Q: What does r²SCAN give for MgHg3Zn2S2Se4 (space group P1)?
A: The V/N is 25.3 Å^3/atom.

Task: estimate the HSE result for monoclinic YAgS2 (space group C2/m).
Answer: V/N 23.6 Å^3/atom

When unstrained ZnS (15-layer polytype, R3m) is measured, the volume is 19.85 Å³/atom (diffraction).
Task: estimate the r2SCAN+D4 result for 15R-ZnS (space group R3m) ((0001) plane strained biaxially by +1.5%).
Answer: V/N 19.8 Å^3/atom

Q: What does HSE03 give for HfTiC (space group Pmn21)?
A: The V/N is 14.7 Å^3/atom.

Q: What does LDA give for trigonal ordered Cd0.5Zn0.5Se0.5Te0.5 (space group P3m1) ((0001) plane strained biaxially by -3%)?
A: The V/N is 26.7 Å^3/atom.

Q: What does LDA give for α-Mg2C3 ((001) plane strained biaxially by -2.4%)?
A: The V/N is 11.8 Å^3/atom.

Q: What does HSE give for L12 PtPd3?
A: The V/N is 14.9 Å^3/atom.

Task: estimate the GGA-PBEsol result for tetragonal Sn3Ge2Si (space group I-4m2).
Answer: V/N 28.0 Å^3/atom